Simulation summary

| Crystal | Space group | Case | lab value | Functional | Remark | Calculated VBM–CBM gap [eV] |
|---|---|---|---|---|---|---|
| Na4Au2PSb | Amm2 | - | - | r2SCAN meta-GGA | - | 0.53 |
| Cu2InGaSe2Te2 | C2 | under biaxial strain of +3% in the (001) plane | - | B3PW91 | - | 0.97 |
| Pb4Cd2S3Se3 | C2/m | +2.25% axial strain in the [010] direction | - | M06-HF | - | 5.57 |
| Co3AlNi2 | P3m1 | - | - | r²SCAN+rVV10 | - | 0.00 |
| VNb2CN2 | Amm2 | with the lattice vectors of TaNb2CN2 | - | HSE12s+SOC | - | 0.00 |
| Ga2NSb | Pmc21 | at 2 GPa | - | r2SCAN meta-GGA | - | 0.00 |
| CsCaCO3F | P-6m2 | - | - | r²SCANh | - | 5.82 |
| PtBiTe | Pmn21 | with the lattice vectors of PtSbTe | unstrained PtBiTe (pyrite type): band gap = 0 eV (a metal, no gap) | vdW-DF-cx | - | 0.00 |
| TiNi4 | I4/m | - | - | HISS | - | 0.00 |
| ScIrRhGa | F-43m | - | - | DFT (PBEsol) | - | 0.00 |
| MgYZn2Ga | I-4m2 | - | - | HSE06 hybrid DFT | - | 0.00 |
| MgPbF6 | R-3 | - | - | optB88-vdW | - | 2.55 |
| AuAs | Cmcm | with the lattice vectors of AuSb | - | WC | doubtful: it relaxed to a cell whose proportions differ from the given one's by over 8% | 0.00 |
| Ag2GaBS4 | I-4 | - | - | DD-r²SCANH | - | 3.12 |
| Lu2Nb2S3O5 | P1 | - | - | HSE06 hybrid DFT | - | 2.39 |
| InSbO3 | R3m | under 1.5 GPa | - | AM05 | - | 2.80 |
| MgZr3N | Pmmm | under 8 GPa | - | DFT (PBEsol) | - | 0.00 |
| wurtzite GaP | - | - | GaP (P63mc): band gap = 2.19 eV (nanostructure, film, 10 K, photoluminescence excitation) | HISS | - | 2.49 |
| Al3Se2S2 | C2/m | - | - | HSEsol | - | 0.00 |
| TaIr5 | Cmmm | under biaxial strain of +0.75% in the (001) plane | - | HSE06 hybrid DFT | - | 0.00 |
| HfRuIrAl | F-43m | +2% axial strain in the [111] direction | - | HSEsol | - | 0.51 |
| CsY2TlS4 | P-6m2 | - | - | B3PW91 | - | 3.17 |
| Ti4AlBi | C2/m | - | - | HISS | - | 0.00 |
| WTiN | P2/m | with the lattice vectors of WMoN | - | HISS | - | 0.00 |